First-principles data

CuPt-ordered Ga2AsP by HSE06 hybrid DFT → calculated electronic band gap 1.92 eV; vs experiment: Ga2AsP (alloy, F-43m): band gap = 2.0 eV (300 K)
KZnScTe3 (space group Cmcm) by HSE06 hybrid DFT → calculated electronic band gap 1.69 eV
Al2GeTe (space group I-42d) by an optimally tuned hybrid with spin-orbit coupling → calculated electronic band gap 1.59 eV
Bi3TiNbO9 (space group P2_1) by HSE06 hybrid DFT → calculated electronic band gap 3.85 eV; vs experiment: Bi3TiNbO9 (Cmc21): band gap = 3.1 eV (undoped)
scheelite-type RbReO4 by r2SCAN meta-GGA → calculated electronic band gap 4.72 eV
ThAuSi (space group P-6m2) by r2SCAN meta-GGA → calculated electronic band gap 0.00 eV
Pd5Au (space group Cmmm) by r2SCAN+rVV10 → calculated electronic band gap 0.00 eV
Ruddlesden–Popper Sr3Ti2O7 by DD-RSH-CAM with spin-orbit coupling → calculated electronic band gap 4.62 eV; vs experiment: band gap = 3.2 eV (layered perovskite)
KSn (space group I4_1/acd) by HSE06 hybrid DFT → calculated electronic band gap 1.20 eV
chalcopyrite LiAlTe2 by B3LYP → calculated electronic band gap 3.63 eV
TlAlF4 (space group P4/mmm) by DD-RSH-CAM with spin-orbit coupling → calculated electronic band gap 6.99 eV
BiAlTeO6 (space group P-31c) by r2SCAN meta-GGA → calculated electronic band gap 3.00 eV